{"formula": "CsO", "sg": "Immm", "xc": "DFT-PBEsol", "cell length a [angstrom]": 4.289, "length of lattice vector b [angstrom]": 6.360, "c-axis lattice parameter [angstrom]": 7.446, "calculated density [g/cm³]": 4.870, "mean nearest-neighbor separation [angstrom]": 2.205, "shortest center-to-vertex distance in the Cs coordination polyhedron [angstrom]": 2.916, "experimental value": "a = 4.322 Å (experimental cell quoted beside DFT, on the paper's own axes), density = 4.74 g/cm³ (powder, X-ray density)"}
{"formula": "Hf3Si3N8", "sg": "C2", "xc": "DFT-PBEsol", "remark": "doubtful", "hole effective mass (harmonic mean over directions) [m0]": 1.327}